{"formula": "HfTaTi2Si4", "sg": "Pmm2", "xc": "vdW-DF-cx", "remark": "doubtful", "formation energy per atom [eV/atom]": -0.48}
{"formula": "O6RbW2", "sg": "Fd-3m", "case": "ε_biax = +1.6% in the (001) plane", "xc": "PET-OMAD-S (machine-learned potential)", "mean atomic volume [A^3/atom]": 15.6}
{"formula": "LiAuGa2", "sg": "Fm-3m", "xc": "DFT-LDA", "density of states within about 0.2 eV of the Fermi energy [states/eV per atom]": 0.256, "average Fermi velocity [10⁵ m/s]": 10.56, "arithmetic mean of the Voigt and Reuss shear moduli [GPa]": 14.30, "E_Hill [GPa]": 40.65, "C11 [GPa]": 87.83, "C12 [GPa]": 85.33}
{"formula": "FeO6PbZr2", "sg": "P4/mmm", "xc": "MACE-MPA-0 (machine-learned potential)", "remark": "without LO-TO splitting", "ω_max(Γ) [cm-1]": 820}
{"formula": "bismuth arsenide", "sg": "P63mc", "xc": "WC", "remark": "doubtful: it includes the strain energy of another functional's geometry", "total energy with respect to the R3m structure [meV per atom]": 163.6}
{"formula": "Cd3SeTe2", "sg": "Imm2", "xc": "Stillinger-Weber (force field)", "arithmetic mean of the Voigt and Reuss shear moduli [GPa]": 22.88, "E_Hill [GPa]": 58.86, "isotropic Poisson ratio (VRH)": 0.286, "polycrystalline longitudinal elastic wave velocity vl [km/s]": 3.614, "isotropic aggregate VS [km/s]": 1.977, "Debye temperature from elastic wave velocities [K]": 207.3}
{"formula": "Ag2NiPd", "sg": "Pmmm", "case": "ε_biax = +0.8% in the (010) plane", "xc": "r²SCAN", "magnetic moment [μB per atom]": 0.21}
{"formula": "Si2GeO6", "sg": "C222", "case": "+1.6% uniaxial strain along [100]", "xc": "HSE06@PBE", "calculated energy gap [eV]": 6.55}
{"formula": "ordered Zr0.5Ti0.5N", "sg": "C2/m", "xc": "DFT-LDA", "remark": "doubtful: it includes the strain energy of another functional's geometry", "formation energy per atom [eV/atom]": -2.10}
{"formula": "ordered Mg0.75Zn0.25O", "sg": "P4/mmm", "xc": "GGA-PBE", "C33 [GPa]": 255.7, "C44 [GPa]": 122.6, "isotropic Poisson ratio (VRH)": 0.230, "polycrystalline longitudinal elastic wave velocity vl [km/s]": 8.191, "isotropic aggregate VS [km/s]": 4.848, "Debye temperature from elastic wave velocities [K]": 747.8}
{"formula": "ordered Hf0.5Zr0.25Ti0.25O2", "sg": "Pmm2", "case": "at 1.5 GPa", "xc": "SCAN", "remark": "doubtful", "electron band mass [m_e]": 3.35}
{"formula": "ordered W0.5Mo0.5S1.25Se0.75", "sg": "P3m1", "xc": "PBE+D3(BJ)", "formation energy per atom [eV/atom]": -0.82}
{"formula": "SnSi3O8", "sg": "P-4m2", "xc": "revPBE+D3", "remark": "doubtful: it includes the strain energy of another functional's geometry", "formation energy per atom [eV/atom]": -1.99}
{"formula": "O2SeSnTi", "sg": "Pmm2", "xc": "DFT-LDA", "formation energy per atom [eV/atom]": -1.79}
{"formula": "CuO2Zn", "sg": "P4mm", "xc": "rev-vdW-DF2", "formation energy per atom [eV/atom]": -0.86}
{"formula": "Mo2S3Se", "sg": "P3m1", "xc": "GFN1-xTB (tight binding)", "remark": "doubtful: it relaxed to a cell whose proportions differ from the given one's by over 8%", "electron band mass [m_e]": 0.81}
{"formula": "GaSnTi6", "sg": "P-6m2", "xc": "DFT-LDA", "remark": "doubtful: it includes the strain energy of another functional's geometry", "formation energy per atom [eV/atom]": -0.32}
{"formula": "CPbSiTe", "sg": "R3m", "case": "at 2 GPa", "xc": "HSE06@PBE", "calculated energy gap [eV]": 0.50}
{"formula": "N2PbSi", "sg": "R3m", "xc": "PET-MAD-S 1.6+D3(BJ) (machine-learned potential)", "formation energy per atom [eV/atom]": -0.26}
{"formula": "TlGaSSe", "case": "sheet", "xc": "CHGNet 0.3.0 (machine-learned potential)", "minimum optical phonon frequency ω_min at the Γ point (imaginary modes negative) [cm-1]": 26.07}
{"formula": "ordered Ba0.5Ca0.5Hf0.5Ti0.5O3", "sg": "F-43m", "xc": "GGA-PBE", "formation energy per atom [eV/atom]": -3.19}
{"formula": "α-Si3N4", "sg": "P31c", "case": "+3% biaxial strain in the (0001) plane", "xc": "SevenNet-l3i5 (machine-learned potential)", "mean atomic volume [A^3/atom]": 11.2, "measured": "unstrained Si3N4 (P31c): volume 10.49 Å³/atom (diffraction)"}
{"formula": "Cu2SbFe3O8", "sg": "R-3m", "xc": "PBE+U", "formation energy per atom [eV/atom]": -1.46}
{"formula": "CdCu2O4Sn", "sg": "C2/m", "case": "ε_biax = +1.5% in the (001) plane", "xc": "r²SCAN", "calculated min. direct gap [eV]": 0.566}
{"formula": "ordered Ge0.5Si3Sn0.5C3", "sg": "R3m", "xc": "GGA-PBE", "minimum optical phonon frequency ω_min at the Γ point (imaginary modes negative) [cm-1]": 52.83}
{"formula": "Al3Ta2", "sg": "P4/m", "case": "lattice fixed to that of Ta2Ga3", "xc": "GGA-PBEsol", "density of states within about 0.2 eV of the Fermi energy [states/eV per atom]": 0.421, "arithmetic mean of the Voigt and Reuss shear moduli [GPa]": 89.63, "E_Hill [GPa]": 226.9, "C11 [GPa]": 267.1, "C12 [GPa]": 101.9, "C13 [GPa]": 120.2}
{"formula": "BiGaSeTe2", "sg": "R3m", "xc": "PET-OMat-S+D3(BJ) (machine-learned potential)", "mean atomic volume [A^3/atom]": 28.0}
{"formula": "FeI6Sr2", "sg": "Fm-3m", "case": "at 4 GPa", "xc": "GGA-PBE", "calculated min. direct gap [eV]": 0.600}
{"formula": "Pb3Si", "sg": "P3m1", "xc": "PET-MAD-S 1.6 (machine-learned potential)", "bulk modulus [GPa]": 38}
{"formula": "ordered Mg0.5Zn0.5O", "sg": "R-3m", "case": "strained +3.6% in shear between [11-20] and [1-100]", "xc": "rigid-ion Morse (force field)", "energy difference ΔE with respect to the unstrained lattice [meV per atom]": 4.049, "σ_shear [GPa]": 3.881}
{"formula": "C6Si5Sn", "sg": "P3m1", "case": "ε_biax = +2.25% in the (0001) plane", "xc": "GFN1-xTB (tight binding)", "mean atomic volume [A^3/atom]": 12.0}
{"formula": "B3N2P", "sg": "Imm2", "xc": "GGA-PBE", "ρ_calc [g cm⁻³]": 3.254, "mean NN distance [angstrom]": 1.648, "lattice constant a [angstrom]": 2.791, "unit cell dimension b [angstrom]": 8.440, "lattice parameter c [angstrom]": 3.961, "average of the 4 shortest interatomic distances from the P site [angstrom]": 1.888}